DFT results

1. BaAlGeF in P4/nmm: optB88-vdW average volume per atom 22.3 Å³ per atom
2. SrBi2HfO6 in R3: DFT-r2SCAN average volume per atom 15.6 Å³ per atom
3. LaIrPtSi2 in P4/nmm: r²SCAN+rVV10 average volume per atom 17.7 Å³ per atom
4. MoWO5 in Amm2: PET-OMat-S (machine-learned potential) average volume per atom 14.1 Å³ per atom
5. β-TeO2, P = 6 GPa: vdW-DF2 (remark: doubtful) reciprocal of the direction-averaged inverse hole effective mass 0.856 mₑ
6. LiBa4Nb3O12 in Im-3m: DFT-PBEsol electron band mass 0.79 mₑ
7. Ti2Se in P6_3/mmc: DFT-HSE06 N(E) within ~0.2 eV of EF 0.432 states/eV per atom, Hill shear modulus 54.27 GPa, aggregate Young's modulus Y (VRH) 142.7 GPa, C11 158.3 GPa, C12 112.9 GPa, C13 87.36 GPa
8. BaCu3O4 in Cmmm: PBEsol+DMFT largest lasting magnetic moment of any d shell in the paramagnetic regime 0.462 Bohr magnetons, largest instantaneous d-shell moment m_inst 0.910 Bohr magnetons, ratio of the quasiparticle effective mass to the band mass 3.167
9. V9Nb2 in C2/m, P = 3 GPa: SCAN N(E) within ~0.4 eV of EF 1.528 states/eV per atom
10. ordered Mg0.4Zn0.6S0.2Se0.8 in R3m, biaxially strained by +3% in the (10-10) plane: DFT-HSE06 calculated bandgap 2.36 eV
11. Ir2NiCuAl4 in Amm2: DFT-PBEsol (remark: without LO-TO splitting) highest Γ-point phonon frequency 385 cm^-1
12. tetragonal U3Si: DFT-PBEsol N(E) within ~0.2 eV of EF 2.097 states/eV per atom
13. Ti3Fe4Ga in P4/mmm, biaxially strained by +4.5% in the (001) plane: DFT-PBEsol reflectivity R(λ = 589 nm) 59.29 %, index of refraction at 193 nm 1.241
14. Cs2PbHfSe4 in P2/m: r²SCANh calculated bandgap 1.34 eV
15. SrPd3Cu2 in P6/mmm: DFT-r2SCAN reflectivity R(λ = 589 nm) 58.66 %, index of refraction at 589 nm 2.883, Im(ñ) at 589 nm 3.580, Im(ñ) at 193 nm 1.370
16. ordered Sr0.5Ca0.5CdO2 in I4/mmm: r²SCAN+D3(BJ) (remark: doubtful: it includes the strain energy of another functional's geometry) ΔEf -1.98 eV/atom
17. RbCo3O6 in C2/m, biaxially strained by -1% in the (010) plane: DFT-PBEsol a 4.789 Å, b lattice parameter 8.414 Å, cell parameter along the c axis 6.687 Å, D_calc 4.544 g cm⁻³, mean nearest-neighbor separation 1.954 Å, shortest center-to-vertex distance in the O coordination polyhedron 1.856 Å
18. Gd2MnIr4As3 in P-4m2: MACE-MPA-0 (machine-learned potential) incompressibility 151 GPa
19. Ca2Co3Au in R-3m: DFT-HSE06 (remark: doubtful) ΔEf -0.23 eV/atom
20. C12H12N2Te2 in P-1, P = 3 GPa: HSE06+D3 average volume per atom 9.8 Å³ per atom [experimental value: C12H12N2Te2 (P-1) at ambient pressure: volume = 11.63 Å³/atom (93 K, diffraction)]
21. LaAgSbF in P4/nmm: PET-MAD-S 1.6 (machine-learned potential) Hill shear modulus 28.32 GPa, aggregate Young's modulus Y (VRH) 75.37 GPa, C11 128.2 GPa, C12 59.50 GPa, C13 63.94 GPa, C33 71.74 GPa
22. Mg5BeS3Se3 in P3m1: PBE0 calculated minimum direct energy gap 4.527 eV
23. HfWV2Si4 in Pmm2: DFT-PBEsol lowest optical phonon frequency at Γ (imaginary shown as negative) 85.81 cm^-1
24. CuBSSe in Cc, +1.6% biaxial strain in (100), no Poisson relaxation: DFT-HSE06 calculated bandgap 2.45 eV